1. SbPt₇ (Fm3̄m, No. 225): DFT-PBEsol formation energy -0.10 eV/atom
2. SnCSi (P3m1, No. 156): DFT-PBE formation energy 0.59 eV/atom
3. V₆RuGe (Pm3̄, No. 200): AM05 formation energy -0.32 eV/atom
4. InGa₂P₃ (P6₃mc, No. 186): DFT-PBE formation energy -0.32 eV/atom
5. ordered GaSe₀.₅S₀.₅ (P6̄m2, No. 187): PBEsol+D3 (remark: doubtful: it includes the strain energy of another functional's geometry) formation energy -0.64 eV/atom
6. SnGe₂SiO₈ (C2/m, No. 12): vdW-DF2 (remark: doubtful: it includes the strain energy of another functional's geometry) formation energy -1.66 eV/atom
7. InHF₂ (P4/mmm, No. 123): MS2 formation energy -1.52 eV/atom
8. PbSnCl₄ (R3̄m, No. 166): rev-vdW-DF2 formation energy -1.19 eV/atom
9. RuNi3Si8 (R-3m): MACE-MPA-0 (machine-learned potential) formation energy -0.35 eV/atom
10. GeTi₃C₃Sn (Pm, No. 6): DFT-PBE (remark: doubtful: it includes the strain energy of another functional's geometry) formation energy 0.21 eV/atom
11. germanium(II) sulfide (Fm3̄m, No. 225): rVV10 formation energy -0.39 eV/atom; vs observed: GeS (Pnma): formation enthalpy -69 kJ/mol, or -0.358 eV/atom (298 K)
12. ZrMoCN (R3m, No. 160): WC (remark: doubtful: it includes the strain energy of another functional's geometry) formation energy -0.83 eV/atom
13. CoNiIn₂ (P4/mmm, No. 123): DFT (LDA) formation energy -0.01 eV/atom
14. HgNiO₂ (R3̄m, No. 166): LAK (remark: doubtful: it includes the strain energy of another functional's geometry) formation energy -0.72 eV/atom
15. Li₆CuGa (P6̄m2, No. 187): r2SCAN+D3(BJ) (remark: doubtful: it includes the strain energy of another functional's geometry) formation energy -0.09 eV/atom
16. ReSSe (R3m, No. 160): DFT (LDA) (remark: doubtful: it includes the strain energy of another functional's geometry) formation energy -0.30 eV/atom
17. Pb2CuO2Cl2 (I4/mmm): TPSS (remark: doubtful: it includes the strain energy of another functional's geometry) formation energy -0.99 eV/atom
18. LiAgO (R3m, No. 160): DFT-PBE formation energy -0.81 eV/atom
19. RbScHf₂O₆ (Amm2, No. 38): LAK (remark: doubtful: it includes the strain energy of another functional's geometry) formation energy -3.46 eV/atom
20. Sc₆Se₂Te₇ (C2/m, No. 12): rSCAN (remark: doubtful: it includes the strain energy of another functional's geometry) formation energy -1.49 eV/atom
21. Cd₅S₂Se₂Te (I4mm, No. 107): DFT-PBEsol formation energy -0.42 eV/atom
22. MgCdZn₂S₄ (P3m1, No. 156): revPBE+D3(BJ) (remark: doubtful: it includes the strain energy of another functional's geometry) formation energy -0.98 eV/atom
23. HfZr₂N₃ (Cm, No. 8): DFT-PBEsol formation energy -1.88 eV/atom
24. InB₂N₂P (Imm2, No. 44): PET-OMAD-S (machine-learned potential) formation energy -0.51 eV/atom
25. Au2Ni3In2 (Cm): WC (remark: doubtful: it includes the strain energy of another functional's geometry) formation energy -0.03 eV/atom
26. YAuO₃ (R32, No. 155): MACE-MPA-0 (machine-learned potential) formation energy -1.63 eV/atom
27. tantalum(IV) selenide, two-dimensional (2D) nanosheet: DFT-PBEsol formation energy -0.78 eV/atom
28. LiMgF3 (Cmcm): PET-MAD-S 1.6 (machine-learned potential) formation energy -3.51 eV/atom
29. RbO (P-62m): MACE-MPA-0 (machine-learned potential) formation energy -1.11 eV/atom; vs observed: Rb2O2 (Immm): formation enthalpy -472 kJ/mol, or -1.223 eV/atom (298 K)
30. platinum diarsenide (Pa3̄, No. 205): DFT-r2SCAN formation energy -0.60 eV/atom; vs observed: formation enthalpy -176 kJ/mol, or -0.607 eV per atom (give or take 0.051, at 298 K, from decomposition pressures by torsion effusion)
31. La2Ag4MgTl (P4/mmm): PET-MAD-S 1.6 (machine-learned potential) formation energy -0.27 eV/atom
32. TlNiPO₄ (C2/c, No. 15): PBE+U formation energy -2.02 eV/atom